Calculated properties

Task: estimate the DFT-HSE06 result for Mn3PtN [P-4m2].
Answer: magnetic moment per atom 0.0 μB per atom

Task: estimate the DFT-r2SCAN result for NpSb2 [P4/nmm] (remark: not the ground state).
Answer: magnetic moment per atom 1.1 μB per atom

Q: What does mBEEF give for Ba2FeTaO6 [P4/mmm] (remark: not the ground state; doubtful: the k-mesh, or the interpolation on it, may be too coarse)?
A: The magnetic moment per atom is 0.5 μB per atom.

Q: What does PBEsol+SOC give for RbErS2 [R-3m]?
A: The magnetic moment per atom is 0.7 μB per atom.

Q: What does DFT (LDA) give for CsTmS2 [P63/mmc]?
A: The magnetic moment per atom is 0.5 μB per atom.

Task: estimate the r2SCAN+rVV10 result for CrCu5 [Cmmm].
Answer: magnetic moment per atom 0.7 μB per atom

Q: What does r2SCAN+SOC give for InMnAu2 [Fm-3m] (on the lattice of MgMnAu2)?
A: The magnetic moment per atom is 1.0 μB per atom.

Task: estimate the DFT-HSE06 result for Ca3NiMnO6 [R-3c] ((11-20) in-plane biaxial strain of -3.6%, no out-of-plane cell relaxation) (remark: not the ground state).
Answer: magnetic moment per atom 0.5 μB per atom

Q: What does MN15-L give for HCoOCl [P6_3mc] (AFM ↑↓↑↓)?
A: The magnetic moment per atom is 0.0 μB per atom.

Q: What does DFT-PBEsol give for UCo2 [Fd-3m]?
A: The magnetic moment per atom is 0.2 μB per atom.

Q: What does PBEsol+SOC give for Pu2Rh2In [P4/mbm] (+4.5% shear strain between [110] and [001])?
A: The magnetic moment per atom is 1.8 μB per atom.

Task: estimate the DFT-r2SCAN result for MnPd4Cu3Ni [Fmm2] (at 4 GPa).
Answer: magnetic moment per atom 0.6 μB per atom

Q: What does rVV10 give for Fe3SnTe2 [P6_3/mmc]?
A: The magnetic moment per atom is 1.1 μB per atom.

Q: What does TM give for D022 VPt3 [I4/mmm] (-2% uniaxial strain along [001])?
A: The magnetic moment per atom is 0.2 μB per atom.
Experimentally, unstrained VPt3 (I4/mmm) has a saturation moment per atom of 0.025 μB (4.2 K, high-field magnetization to 150 kOe).

Task: estimate the DFT-PBEsol result for Ru5CoNi2 [I4/mmm] (external pressure of 4 GPa).
Answer: magnetic moment per atom 0.2 μB per atom

Q: What does SCAN give for AgMnS2 [R3m] (cell parameters taken from AgMnSe2)?
A: The magnetic moment per atom is 1.0 μB per atom.